compound, symmetry, system, experiment, method, computed E_gap [eV]
Ba2CoPO6, "Fm-3m, #225", spins antiparallel between neighbouring (001) planes, -, HSE12s, 2.65
Hf4FeZn3 intermetallic, "P4/mmm, #123", spins antiparallel between neighbouring (001) planes, -, r2SCAN meta-GGA, 0.00
chalcopyrite AgAlS2, -, under biaxial strain of +2% in the (100) plane, "unstrained AgAlS2 (I-42d): band gap 3.19 eV (single crystal, 300 K, thermoreflectance)", HSE06 hybrid DFT, 3.09
Fr3HBr2, "P-3m1, #164", constrained to the Fr3HCl2 lattice, -, HSEsol, 3.56